First-principles data

r2SCAN gives the (010) RaGe7N10 surface (space group Pc) a surface energy of 1.6 J/m².
r2SCAN gives a neutral Pt vacancy in L12 Ni3Pt (space group Pm-3m) (Pt-rich) a formation energy of 2.0 eV.
PBE0 gives Rb2Cd2O3 (rubidium cadmium oxide) (space group P21/c) a band gap by PBE0 of 2.62 eV.
optB86b-vdW predicts that ScSe3 (scandium selenide) (space group P21/m) has a barrier to sliding of 5.73 meV/Å² and a barrier to sliding, at the harder gap if there are two of 5.73 meV/Å².
r2SCAN gives CaTiGeO5 (space group C2/c) a net magnetic moment of 0.0 μB per atom.
r2SCAN gives the La-Ir compound La7Ir3 (space group P63mc) a volume of 30 Å³ per atom.
RPA, on RPBE's structures predicts that the (110) surface of NiPdGe2 (space group Pmc21) (sites: 1) has an adsorption energy of H2O in the RPA of -0.12 eV, an adsorption energy of NH3 in the RPA of -0.62 eV and an adsorption energy of H2O less that of NH3 in the RPA of 0.50 eV.
r2SCAN+rVV10 gives the Zr-Mo-Pd compound Zr2MoPd (space group P4/mmm) a volume of 18 Å³ per atom.
HSE06, as a correction to r2SCAN+rVV10 gives the (010) olivine-type NaGdGeO4 surface (remark: about 0.8 eV less on a face of like energy) an ionisation energy by HSE06 of 7.14 eV and an electron affinity by HSE06 at the most stable face of 1.69 eV.
the study of a defect (r2SCAN, against HSE06's band edges) gives an Au_i center in Ba6Ge2O (space group P21/c) a defect's formation energy in mid-gap, under the growth that favours it of 0.80 eV and an interstitial's formation energy in mid-gap, from its element of -0.94 eV.
r2SCAN gives LaAlSi2 (lanthanum aluminum silicide) (space group P-3m1) a volume of 22 Å³ per atom. In experiments on it, the volume is 21.80 Å³/atom (diffraction).
r2SCAN+rVV10 predicts that Ca3In2Br8 (calcium indium bromide) (space group C2/m) has a formation energy of -1.8 eV per atom.